Simulation summary

rhombohedral Hf₅Zr₂N₇ (space group R3̄m), substitutional carbon impurity at the nitrogen site (site 4 of 4), 14.3% C | r²SCAN | lattice constant a: 3.219 Å | lattice constant c: 55.18 Å | mean distance from the doped site to its 6 nearest neighbours: 2.275 Å | change in volume per atom: 1.139 %
trigonal PtCuAl₃ (space group P3m1), (112̄0) slab, 4.2 Å film | DFT-LDA | work function: 4.66 eV
trigonal ordered Ga₀.₂₅Al₀.₇₅N (space group P3m1) | HSE06@PBE | calculated band gap: 4.71 eV [lab value: Ga0.25Al0.75N (alloy, P63mc): band gap = 5.2 eV (film, doped, 295 K, photoluminescence)]
monoclinic Mg₂SnSiN₄ (space group Pc) | GGA-PBE | hole mass (harmonic mean over directions): 1.892 m_e
orthorhombic hafnium(IV) silicate (HfSiO₄) (space group Pmn2₁), (100) slab, 7.5 Å film | r²SCAN | electron affinity: 2.42 eV
monoclinic AlVSe₄ (space group P2/m), 2D sheet, 2 layers | PBE+D3(BJ) (remark: doubtful) | density of states within about 0.2 eV of the Fermi level: 0.356 states/eV per atom
triclinic AsP₃Nb₄O₁₆ (space group P1) | GGA-PBEsol (remark: doubtful) | electron effective mass: 0.99 m_e
rhombohedral iron palladium (FePd) (space group R3̄m) | DFT-LDA | magnetic moment: 1.57 μB/atom [lab value: Fe0.5Pd0.5 (alloy, Fm-3m): saturation moment per atom = 1.586 μB]